Computed values

1. chalcopyrite Ga2PAs (I-42d): DFT (PBEsol) shear modulus (Hill average) 48.15 GPa, Young's modulus (Hill average) 119.6 GPa, elastic constant C11 122.3 GPa, elastic constant C12 54.93 GPa, elastic constant C13 54.94 GPa
2. FeSi-type RuSi (#198): HSE06 hybrid DFT (remark: doubtful: the step to a band edge, which was taken from another method's bands, may not hold here) computed smallest direct gap 0.748 eV; vs experimental value: band gap 0.31 eV (activated resistivity)
3. rhombohedral ZnCSe3 (#167): DFT (PBEsol) bulk modulus 54 GPa
4. GaAs, uniaxial strain ∥ [110]: -1%: WC volume 23 Å³ per atom; vs experimental value: unstrained GaAs (F-43m): volume 22.59 Å³/atom (diffraction)
5. hexagonal Li2CuSb (#194): DFT (PBEsol) volume 18 Å³ per atom
6. AlB2-type ZrB2 (P6/mmm): PET-OMat-S (machine-learned potential) volume 10 Å³ per atom; vs experimental value: volume 10.18 Å³/atom (diffraction)
7. cubic CsAu (#221): DFT (PBEsol) Poisson's ratio (Hill average) 0.271, longitudinal speed of sound in a polycrystal 1.850 km/s, transverse speed of sound in a polycrystal 1.037 km/s, elastic Debye temperature 104.3 K; vs experimental value: Debye temperature 72 K (CsCl type, from Moessbauer data, at 1 bar, Au-197 Moessbauer)
8. NaSbF6 (Fm-3m), at 3 GPa: r2SCAN meta-GGA volume 16 Å³ per atom; vs experimental value: NaSbF6 (Fm-3m) at ambient pressure: volume 17.13 Å³/atom (diffraction)
9. hexagonal W2CSi (#187): r2SCAN meta-GGA resistivity times mean free path, ρλ (mean over directions) 15.66 10⁻¹⁶ Ω m², resistivity times mean free path, ρλ (in the basal plane) 20.49 10⁻¹⁶ Ω m², resistivity times mean free path, ρλ (along c) 10.64 10⁻¹⁶ Ω m², Poisson's ratio (Hill average) 0.255, longitudinal speed of sound in a polycrystal 6.276 km/s, transverse speed of sound in a polycrystal 3.598 km/s
10. BaAu2S2 (I4/mmm): PET-OMat-S (machine-learned potential) volume 23 Å³ per atom; vs experimental value: BaAu2S2 (I41/amd): volume 26.10 Å³/atom (293 K, diffraction)
11. cubic ZrMo (#221), at the lattice parameters of TiMo: optB88-vdW density of states within about 0.2 eV of the Fermi level 1.263 states/eV per atom, mean Fermi velocity 5.481 10⁵ m/s, Drude plasma energy (mean over directions) 9.580 eV, resistivity times mean free path, ρλ (mean over directions) 3.879 10⁻¹⁶ Ω m²
12. hexagonal Lu (#194), uniaxial strain ∥ [0001]: +2%: DFT (PBE) computed band gap 0.0 eV; vs experimental value: unstrained Lu (P63/mmc): band gap 0 eV (a metal, no gap)